Simulation summary

## cherepanovite (rhodium monoarsenide)
HSE06 results
formation energy per atom: -0.7 eV per atom

## hexagonal BiBa₂LiSe in P6₃/mmc
r²SCAN results
formation energy per atom: -1.6 eV per atom

## ilmenite-type lithium tantalate
r²SCAN results
formation energy per atom: -2.9 eV per atom
expt.: LiTaO3 (rhombohedral, R3c): formation enthalpy = -1416 kJ/mol (powder, 298 K, oxide melt solution calorimetry with thermochemical cycle)

## monoclinic Nb₈Ba₈K₈TeS₃₁ in Pm
HSEsol results
formation energy per atom: -1.6 eV per atom

## BiTa3Nb15Sb10HTe31 in Cm, no spin
r2SCAN+rVV10 results
formation energy per atom: -0.4 eV per atom

## monoclinic V₂B₅ in C2/m
r²SCAN results
formation energy per atom: -0.6 eV per atom

## tetragonal SnAlLa₅BaO₂ in P4/mmm
r2SCAN+rVV10 results
formation energy per atom: -1.6 eV per atom

## rhombohedral Y₃O₄F in R-3m
r²SCAN results
formation energy per atom: -4.0 eV per atom

## chalcopyrite cadmium tin arsenide
r2SCAN+rVV10 results
formation energy per atom: -0.2 eV per atom
expt.: formation enthalpy = -60.7 kJ/mol

## tetragonal Ga₄PdPaGe in P4/mmm
r²SCAN results
formation energy per atom: -0.5 eV per atom

## Y6Mg3O2N2H2Se6 in P-1
r²SCAN results
formation energy per atom: -2.1 eV per atom

## tetragonal Pt₂GdCa in P4/mmm
r²SCAN results
formation energy per atom: -1.1 eV per atom